First-principles data

formula; symmetry; case; measured; functional; remark; ω_max(Γ) [1/cm]
monoclinic CaMgLaWO6; Cm, monoclinic; -; -; DFT-PBEsol; without LO-TO splitting; 724
orthorhombic AlW2C2; Immm, orthorhombic; -; -; DFT-PBEsol; without LO-TO splitting; 712
B2NP; P-4m2; +2.4% biaxial strain in the (110) plane; -; DFT-PBEsol; without LO-TO splitting; 940
monoclinic VNi5; C2/m, monoclinic; +1% [001] uniaxial strain; -; DFT-r2SCAN; without LO-TO splitting; 283
cubic boron arsenide; F-43m, cubic; -2% [001] uniaxial strain; unstrained BAs (zinc blende, F-43m): highest zone-centre phonon = 698 cm⁻¹ (single crystal, 294 K, Raman spectroscopy); DFT-PBEsol; without LO-TO splitting; 701
tetragonal GaGe2Bi; I-42d, tetragonal; -; -; DFT-PBEsol; without LO-TO splitting; 260
Cu3Au-type VPt3; -; +1% [111] uniaxial strain; -; DFT-r2SCAN; without LO-TO splitting; 187
Ru2CuAl; Pmmm; -; -; DFT-PBEsol; without LO-TO splitting; 329
monoclinic yttria; -; +0.75% [100] uniaxial strain; unstrained Y2O3 (Ia-3): highest zone-centre phonon = 592 cm⁻¹ (powder, Raman); DFT-r2SCAN; without LO-TO splitting; 609
MgGa2GeN4; I-42m; -1.5% uniaxial strain along [001]; -; PET-OMat-S (machine-learned potential); without LO-TO splitting; 684
trigonal Sn2MoS3Te3; P3m1, trigonal; -; -; rVV10; without LO-TO splitting; 320
monoclinic Zn2CdHgS3Se; Pm, monoclinic; biaxially strained by -2.4% in the (001) plane; -; DFT-HSE06; without LO-TO splitting; 322
trigonal Ta2Re2S7Se; P3m1, trigonal; -; -; r²SCAN+D3(BJ); without LO-TO splitting; 399
cubic TiMn2Ga; Fm-3m, cubic; biaxially strained by +1.2% in the (001) plane; -; MACE-MPA-0 (machine-learned potential); without LO-TO splitting; 242
monoclinic CaZrHf2O7; C2, monoclinic; biaxially strained by +2% in the (001) plane; -; DFT-PBEsol; without LO-TO splitting; 815
monoclinic Na2CaSnSTe3; Cm, monoclinic; biaxially strained by +1% in the (100) plane; -; DFT-r2SCAN; without LO-TO splitting; 312
hexagonal Hf2TiN; P6_3/mmc, hexagonal; -; -; DFT-HSE06; without LO-TO splitting; 510
Li2O; Fm-3m; -4.5% biaxial strain in the (110) plane; unstrained Li2O (antifluorite, Fm-3m): highest zone-centre phonon = 520 cm⁻¹ (powder, Raman spectroscopy); DFT-PBEsol; without LO-TO splitting; 616
half-Heusler MgCuSb; -; same cell size and shape as MgRhSb; -; PET-OMat-S (machine-learned potential); without LO-TO splitting; 202
rhombohedral Mg2CdSnS4; R3m, rhombohedral; same cell size and shape as Mg2CdZnS4; -; DFT-r2SCAN; without LO-TO splitting; 390
cubic calcium metasilicate perovskite; Pm-3m, cubic; biaxially strained by +4.5% in the (110) plane; -; DFT-HSE06; without LO-TO splitting; 707
α-zinc pyrovanadate; C2/c, monoclinic; biaxially strained by +2% in the (001) plane; -; DFT-PBEsol; without LO-TO splitting; 955
tetragonal Ga2Se2Te; I4_1md, tetragonal; biaxially strained by +3% in the (100) plane; -; DFT-r2SCAN; without LO-TO splitting; 279
tetragonal SrCaZn; P4/nmm, tetragonal; -; -; DFT-r2SCAN; without LO-TO splitting; 210
monoclinic ordered Zn0.5Hg0.5Se; Cm, monoclinic; +2% [001] uniaxial strain; -; DFT (LDA); without LO-TO splitting; 215
zircon-type hafnium silicate; -; +3% equibiaxial strain in (001), other strain components zero; unstrained HfSiO4 (I41/amd): highest zone-centre phonon = 1022 cm⁻¹ (powder, Raman spectroscopy); DFT-r2SCAN; without LO-TO splitting; 964
orthorhombic SnPb3S3Se; Pmmm, orthorhombic; -; -; PET-OMAD-S (machine-learned potential); without LO-TO splitting; 193
monoclinic CsRbThSrS4; P2/m, monoclinic; -; -; DFT-r2SCAN; without LO-TO splitting; 288
Ga4Te2SeS; R3m; -; -; rVV10; without LO-TO splitting; 276
orthorhombic Y3GaSe2; Immm, orthorhombic; -; -; DFT-PBEsol; without LO-TO splitting; 210
KYLuF7; Amm2; -; -; DFT-PBEsol; without LO-TO splitting; 515
monoclinic KInS; P2_1/m, monoclinic; -; -; DFT-r2SCAN; without LO-TO splitting; 224